formula; space group; case; method; remark; result; expt.
nickel metavanadate; Pmma; -; r2SCAN+U; -; average volume per atom 13.0 Å3/atom; NiV2O6 (P-1): volume = 10.88 Å³/atom (diffraction)
hafnium dinitride; I4/mcm; (111) face; DFT (r2SCAN); -; surface energy 1.74 J/m^2; -
Hf₂ZrSe₆; P3̄m1; -; r2SCAN+D4; -; "shear modulus 22 GPa; Young's modulus of elasticity 53 GPa"; -
nickel stannate; R3̄; (0001) face, slab: large; the study of adsorption in HSE06 (starting from r2SCAN's structures); -; ΔE_ads(OH) at the HSE06 level 1.47 eV; -
Ir₂Pt₂Cu; R3̄m; -; DFT (r2SCAN); -; net spin moment 0.00 μB/atom; -
Mg₂₇Cd₈SnTe₃₆; Pm; (111̄) face; DFT (r2SCAN); may be polar; surface energy 0.44 J/m^2; -
molybdenum trioxide; Pna2₁; (100) face, on: anion; r2SCAN+U; -; H adsorption energy at an anion site -1.19 eV; -
Lu₅Y₆CuO₁₈; Cm; -; DFT (r2SCAN); -; formation energy -3.53 eV atom⁻¹; -